First-principles data

Ga<sub>3</sub>AlP<sub>4</sub> (space group Pmm2, no. 25) by PBEsol => ε(0) 12.1
B2 NiMn, -1.5% uniaxial strain along [111] by PBEsol => V/N 11.8 Å³/atom; vs lab value: unstrained NiMn (Pm-3m): volume = 13.23 Å³/atom (diffraction)
WTiSe<sub>3</sub>Te (space group P3m1, no. 156) by vdW-DF => mean density of states in a window of roughly ±0.2 eV centred on E<sub>F</sub> 0.299 states/eV per atom
AlNbO<sub>4</sub> (space group Cmmm, no. 65), +2% biaxial strain in the (001) plane by rSCAN => conduction-band effective mass 0.86 m₀
MgGeN2 (space group P21/c), +2% biaxial strain in the (010) plane by revTPSS => V/N 12.6 Å³/atom
LiNbO2 (space group P63/mmc) by PBE => V/N 9.9 Å³/atom; vs lab value: volume = 9.66 Å³/atom (diffraction)
MgZn<sub>4</sub>S<sub>3</sub>Se<sub>2</sub> (space group R3m, no. 160) by AM05 => calculated band gap 1.66 eV
ScZnTlC<sub>2</sub> (space group P-4m2, no. 115), at 20 GPa by PBE (remark: doubtful) => mean density of states in a window of roughly ±0.2 eV centred on E<sub>F</sub> 0.074 states/eV per atom
PdTeSe (space group C2/m, no. 12), +1.5% uniaxial strain along [010], other dimensions held by PET-OMat-S (machine-learned potential) => strain energy E<sub>s</sub> 1.785 meV per atom, σ<sub>uniaxial</sub> (tensile > 0) 1.675 GPa
zircon-type ScPO<sub>4</sub> (space group I4<sub>1</sub>/amd, no. 141), +1.5% uniaxial strain along [110], other dimensions held by HSE06 => calculated lowest direct bandgap 7.027 eV
TiMoCN (space group R3m) by PBE => a 3.041 Å, unit-cell parameter c 15.11 Å, mass density 6.988 g/cm3, average nearest-neighbor distance 2.128 Å
SrCaTi<sub>2</sub>O<sub>6</sub> (space group I-42m, no. 121), -1.2% biaxial strain in the (001) plane by r2SCAN => perpendicular strain ε<sub>⊥</sub> along the (001) normal 0.850 %
CdCu<sub>3</sub>O<sub>4</sub> (space group Pm, no. 6), +1.2% biaxial strain in the (001) plane by PBEsol => V/N 11.9 Å³/atom
Mn<sub>2</sub>FeCo (space group P4/mmm, no. 123), -1% uniaxial strain along [001] by revPBE => V/N 11.7 Å³/atom
Hf<sub>2</sub>Zr<sub>2</sub>SnS<sub>10</sub> (space group P-3m1, no. 164), +1.5% biaxial strain in the (0001) plane, other dimensions held by PBEsol => calculated band gap 0.79 eV
NaSn<sub>3</sub> (space group Pm-3m, no. 221) by PBEsol => longitudinal wave velocity of the polycrystalline aggregate 3.161 km/s, S-wave velocity of the polycrystalline material 1.448 km/s, Debye temperature derived from elastic moduli 164.8 K
α-Ga2O3 (space group R-3c), at 6 GPa by HSE06@PBE => calculated band gap 4.76 eV; vs lab value: Ga2O3 (α, corundum, R-3c) at ambient pressure: band gap = 5.1 eV
ScTaPd2Pb2 (space group R3m) by BLYP => V/N 23.2 Å³/atom
SnGe7 (space group Pmm2) by PET-MAD-S 1.6 (machine-learned potential) => formation energy per atom 0.02 eV atom⁻¹
2H-CuGaO<sub>2</sub>, +1% biaxial strain in the (11-20) plane, other dimensions held by LDA => conduction-band effective mass 0.47 m₀
CuSbTe2 (space group R-3m) by r2SCAN => mean density of states in a window of roughly ±0.2 eV centred on E<sub>F</sub> 0.308 states/eV per atom, Fermi-surface average of v<sub>F</sub> 8.147 10⁵ m/s
Hf<sub>4</sub>ZrN<sub>5</sub> (space group I4/m, no. 87), +1.6% biaxial strain in the (001) plane, other dimensions held by PBEsol => mean density of states in a window of roughly ±0.2 eV centred on E<sub>F</sub> 0.316 states/eV per atom, strain energy E<sub>s</sub> 12.61 meV per atom, mean in-plane stress σ<sub>∥</sub> (positive = tensile) 10.77 GPa
Sn<sub>2</sub>Mo<sub>2</sub>S<sub>3</sub>Te<sub>5</sub> (space group Pm, no. 6) by PBE+D3(BJ) (remark: doubtful) => mean density of states in a window of roughly ±0.4 eV centred on E<sub>F</sub> 0.396 states/eV per atom
WMoSe<sub>3</sub>Te, 2D form, +0.75% uniaxial strain along a shortest lattice vector by PET-OMat-S (machine-learned potential) => strain energy E<sub>s</sub> 0.520 meV per atom, uniaxial stress as force per unit width (positive for tension) 0.668 N/m